We ran PBEsol on CaZnO2 (P4/mmm) and found that its shear modulus (Hill average) is 79.39 GPa, its Young's modulus (Hill average) is 200.0 GPa, its highest zone-centre vibration of the computed cell is 504.9 cm⁻¹, its Poisson's ratio (Hill average) is 0.259, its longitudinal speed of sound in a polycrystal is 7.091 km/s and its transverse speed of sound in a polycrystal is 4.042 km/s.
We ran SevenNet-0 (machine-learned potential) on FePd5Ru2 (I4/mmm) (remark: not the ground state) and found that its volume is 14.6 Å³ per atom.
When CGeSi2 (P-4m2) (5 GPa) is calculated with PBEsol, the density of states within about 0.2 eV of the Fermi level is 0.224 states/eV per atom, the mean Fermi velocity is 5.679 10⁵ m/s, the Drude plasma energy (mean over directions) is 3.909 eV, the Drude plasma energy (in the basal plane) is 4.334 eV, the Drude plasma energy (along c) is 2.876 eV and the resistivity times mean free path, ρλ (mean over directions) is 20.55 10⁻¹⁶ Ω m².
We ran PET-OMat-S+D3(BJ) (machine-learned potential) on chalcostibite CuSbS2 (Pnma) (+1.2% biaxial strain in the (100) plane) and found that its volume is 20.4 Å³ per atom. In experiments on unstrained CuSbS2 (Pnma), the volume is 20.70 Å³/atom (diffraction).
When MoP3SnTa3 (Amm2) is calculated with HSE06 (remark: doubtful: it includes the strain energy of another functional's geometry), the formation energy is -0.58 eV per atom.
We ran PET-MAD-S 1.6+D3(BJ) (machine-learned potential) on At2Cd (R-3m) (remark: without LO-TO splitting) and found that its highest zone-center phonon frequency is 114 cm⁻¹.
We ran v2-sregTM on Al3FeMn2 (P4/mmm) (under +4.5% shear between [001] and [110]) and found that its net magnetic moment is 0.71 μB per atom.
We ran PET-OMat-S (machine-learned potential) on Hg2Cd4TeSSe4 (Cm) and found that its formation energy is -0.44 eV per atom.
When AlCd2LiSe4 (I-4) (2 GPa) is calculated with DD-r2SCANH, the calculated band gap is 3.37 eV.
We ran PBEsol on FH4N (P-43m) (under +3% shear between [110] and [001]) and found that its lowest optical phonon at the zone centre (negative if imaginary) is 225.1 cm⁻¹.
When ScPtPd2 (P4/mmm) is calculated with PBEsol, the elastic Debye temperature is 348.5 K.
When TaTi2MoCo2 (Fmm2) is calculated with PBEsol, the formation energy is -0.25 eV per atom.
When GaInO3 (Cmc21) is calculated with rVV10, the highest zone-centre vibration of the computed cell is 667.7 cm⁻¹.
We ran HSEsol on GeSn (P63mc) (+0.5% axial strain in the [0001] direction) and found that its density of states within about 0.2 eV of the Fermi level is 0.009 states/eV per atom.
We ran PBEsol on AsBeLi (P-6m2) and found that its volume is 13.9 Å³ per atom. In the lab, AsBeLi (P4/nmm) shows a volume of 14.57 Å³/atom (diffraction).
We ran r2SCAN on C3GeSnV3 (Amm2) and found that its lowest optical phonon at the zone centre (negative if imaginary) is 77.33 cm⁻¹.
We ran r2SCAN+D3(BJ)-ATM on MgAl2O4 (Cmcm) (+2.25% uniaxial strain along [100]) and found that its mean electronic relative permittivity is 3.109 and its long-wavelength refractive index (mean over directions) is 1.763. In the lab, unstrained MgAl2O4 (Fd-3m) shows an electronic permittivity of 3 (from n squared). In the lab, unstrained MgAl2O4 (spinel, Fd-3m) shows a refractive index of 1.719 (ceramic, at 546 nm).
When BiO3Sb (Pna21) (-1.5% axial strain in the [100] direction) is calculated with r2SCAN, the volume is 17.6 Å³ per atom.
We ran PBEsol on BCLa2Rh6 (Fm-3m) and found that its formation energy is -0.55 eV per atom.
We ran r2SCAN on BiBr6CsSr (P312) and found that its mean electron effective mass is 1.13 electron masses.
When Al4Nb3TaV4 (Pmm2) (-0.5% isotropic strain within the (001) plane) is calculated with r2SCAN+SOC, the calculated band gap is 0.00 eV.
We ran HSE06 on InMgS4Sc (Imma) and found that its calculated smallest direct gap is 1.704 eV.
When AuCl2IK3Rb (Pm) is calculated with r2SCAN, the volume is 37.2 Å³ per atom.
We ran HSE03 on Ba3O2P2Te6 (P-3m1) and found that its calculated smallest direct gap is 0.277 eV.
We ran DSH on Ag2NiO4Pt (P2/m) and found that its calculated smallest direct gap is 2.551 eV.
We ran PBEsol on LaYCuZn (F-43m) and found that its volume is 22.7 Å³ per atom.
When Ruddlesden-Popper Ba2SnO4 (I4/mmm) (+1.5% shear strain between [001] and [100]) is calculated with HSE06, the calculated band gap is 4.45 eV.
When scheelite-type O4ScV (-1% isotropic strain within the (110) plane) is calculated with r2SCAN, the energy relative to the unstrained cell is 1.078 meV/atom and the mean in-plane stress, positive in tension is -1.621 GPa.
We ran r2SCAN on Ag2Se2Sr (P-3m1) and found that its volume is 24.8 Å³ per atom.
When GaAl2As3 (Cmc21) is calculated with PBEsol, the bulk modulus is 71 GPa.
When Ba3Bi2 (P-3m1) is calculated with r2SCAN, the formation energy is -1.16 eV per atom.
We ran PBEsol on La6As3P (Cm) (+1.5% uniaxial strain along [100]) and found that its lowest optical phonon at the zone centre (negative if imaginary) is 61.30 cm⁻¹.